Crystal & Space group & Case & Theory & Remark & Highest optical phonon frequency at Γ [cm-1] & lab value \\
\hline
HgTe$_2$I & Pmma & - & PET-MAD-S 1.6 (machine-learned potential) & without LO-TO splitting & 191 & - \\
SnGeSi$_4$ & Imm2 & under biaxial strain of -0.75% in the (001) plane & DFT-PBEsol & without LO-TO splitting & 464 & - \\
RuFe & Pm-3m & - & SevenNet-0 (machine-learned potential) & without LO-TO splitting & 165 & - \\
GdGa$_2$AlO$_6$ & Cm & - & MACE-MPA-0 (machine-learned potential) & without LO-TO splitting & 745 & - \\
CuAlTi2O6 & R3 & -3% uniaxial strain along [1-100], other dimensions held & MACE-MPA-0+D3(BJ) (machine-learned potential) & without LO-TO splitting & 731 & - \\
LaGaO3 & Pm-3m & at 6 GPa & MACE-MPA-0 (machine-learned potential) & without LO-TO splitting & 650 & - \\
Au$_2$GeP$_2$ & Cmcm & - & DFT-r2SCAN & without LO-TO splitting & 564 & - \\
wurtzite indium(III) nitride & - & -2.25% (0001) biaxial strain, out-of-plane dimension fixed & DFT-PBEsol & without LO-TO splitting & 601 & InN (F-43m): highest zone-centre phonon 457 cm⁻¹ (film, Raman scattering) \\
YScN$_2$ & P4/mmm & +1.6% [110] uniaxial strain, lateral dimensions fixed & PET-MAD-S 1.6 (machine-learned potential) & without LO-TO splitting & 513 & - \\
Ga$_2$CS & P3m1 & under biaxial strain of +2% in the (0001) plane & DFT (LDA) & without LO-TO splitting & 640 & - \\
ZrNbSi$_4$ & Amm2 & - & PET-MAD-S 1.6 (machine-learned potential) & without LO-TO splitting & 446 & - \\
CoAlNi$_2$ & R3m & - & EAM (force field) & doubtful: it relaxed to a cell whose proportions differ from the given one's by over 8%; without LO-TO splitting & 314 & - \\